Simulation summary

| Formula | Space group | Case | Functional | Remark | Result | lab value |
|---|---|---|---|---|---|---|
| beta-acetonitrile (C2H3N) | Cmc21 | - | MN15-L | doubtful | direction-averaged hole mass m_h (harmonic mean) 1.917 m_0 | - |
| RbKNaSb | P63mc | - | GGA-PBEsol | - | direction-averaged hole mass m_h (harmonic mean) 0.683 m_0; arithmetic mean of the Voigt and Reuss shear moduli 9.01 GPa; E_VRH 22.33 GPa; relative energy E_rel (reference: P-3m1 structure) 3.57 meV atom⁻¹; Poisson's ratio ν_H in the Hill approximation 0.240 | - |
| MgO | Pm-3m | - | TPSS | - | direction-averaged hole mass m_h (harmonic mean) 1.146 m_0 | - |
| beryllium telluride | P-3m1, No. 164 | - | GLLB-SC | - | direction-averaged hole mass m_h (harmonic mean) 0.377 m_0 | - |
| sodium barium beryllium fluoride (Na2BaBe2F8) | R-3m, No. 166 | in the unit cell of Na2SrBe2F8 | GGA-PBEsol | doubtful | direction-averaged hole mass m_h (harmonic mean) 3.532 m_0 | - |
| In2AlBN4 | Amm2, No. 38 | - | GGA-PBEsol | - | direction-averaged hole mass m_h (harmonic mean) 0.198 m_0; optical transition energy (median) 5.511 eV | - |
| potassium calcium hafnium selenide (K2CaHfSe4) | P2/m, No. 10 | - | GGA-PBEsol | - | direction-averaged hole mass m_h (harmonic mean) 0.400 m_0 | - |
| MgGe2O5 | P-1, No. 2 | - | r²SCAN | - | direction-averaged hole mass m_h (harmonic mean) 2.844 m_0 | - |
| CuGaClBr3 | P1, No. 1 | - | PBEsol+D3 | doubtful | direction-averaged hole mass m_h (harmonic mean) 2.078 m_0 | - |
| Ba2CoZnO2S2 | P3m1 | - | GGA-PBEsol | doubtful: the gap is so narrow that the bands may be inverted | direction-averaged hole mass m_h (harmonic mean) 1.030 m_0 | - |
| Cd2Zn4S5Te | P3 | on the lattice of Mg2Zn4S5Te | r²SCAN | - | direction-averaged hole mass m_h (harmonic mean) 0.427 m_0 | - |
| NaAlSSe | R3m, No. 160 | - | PBEsol+SOC | doubtful | direction-averaged hole mass m_h (harmonic mean) 0.445 m_0 | - |
| C4H12I4N2 | P-1, No. 2 | at 3 GPa | PBEsol+D3(BJ) | - | direction-averaged hole mass m_h (harmonic mean) 1.095 m_0 | - |
| Y4SiO8 | C2/m | at 3 GPa | r²SCAN | doubtful: two programs disagree under PBEsol | direction-averaged hole mass m_h (harmonic mean) 4.057 m_0 | - |
| hafnium tin selenide (HfSn4Se10) | P-3m1, No. 164 | biaxial ε_∥ = -0.5%, (0001) plane | LDA | - | direction-averaged hole mass m_h (harmonic mean) 0.263 m_0 | - |
| 2H-WS2 | P63/mmc | +1.2% shear strain between [11-20] and [1-100] | MVS | - | direction-averaged hole mass m_h (harmonic mean) 0.676 m_0 | WS2 (single-layer 2H, P63/mmc): hole mass 0.45 m_e (monolayer, doped, 85 K, ARPES) |
| 3R-silver indium oxide | - | biaxial ε_∥ = -1%, (11-20) plane | r²SCAN | doubtful | direction-averaged hole mass m_h (harmonic mean) 0.977 m_0 | - |
| CaZnSSe | P63mc | - | GGA-PBEsol | - | direction-averaged hole mass m_h (harmonic mean) 0.547 m_0 | - |
| C9H5N | P-1, No. 2 | at 4 GPa | rVV10 | - | direction-averaged hole mass m_h (harmonic mean) 2.156 m_0 | - |
| ordered CaSn0.5Si0.5P2 | I-4, No. 82 | in the unit cell of Cd2SnSiP4 | HSE | doubtful | direction-averaged hole mass m_h (harmonic mean) 1.576 m_0 | - |
| ordered ZnS0.5Se0.5 | Cm, No. 8 | uniaxial strain ∥ [100]: +1% | LDA | - | direction-averaged hole mass m_h (harmonic mean) 0.349 m_0 | - |
| ordered W0.75Mo0.25S1.75Te0.25 | P3m1, No. 156 | - | GFN1-xTB (tight binding) | doubtful: it relaxed to a cell whose proportions differ from the given one's by over 8% | direction-averaged hole mass m_h (harmonic mean) 1.093 m_0; arithmetic mean of the Voigt and Reuss shear moduli 38.91 GPa; E_VRH 97.55 GPa; single-crystal elastic constant C11 200.7 GPa; single-crystal elastic constant C12 27.59 GPa | - |
| C4H11NO2S | Pmn2_1, No. 31 | under +2.25% shear between [100] and [001] | r2SCAN+D3(BJ)-ATM | - | direction-averaged hole mass m_h (harmonic mean) 1.509 m_0; strain-induced change in total energy 0.190 meV atom⁻¹; shear stress τ 0.321 GPa | - |
| C26H12Se8 | P-1 | on the lattice of C26H12S8 | optB88-vdW | - | direction-averaged hole mass m_h (harmonic mean) 0.812 m_0 | - |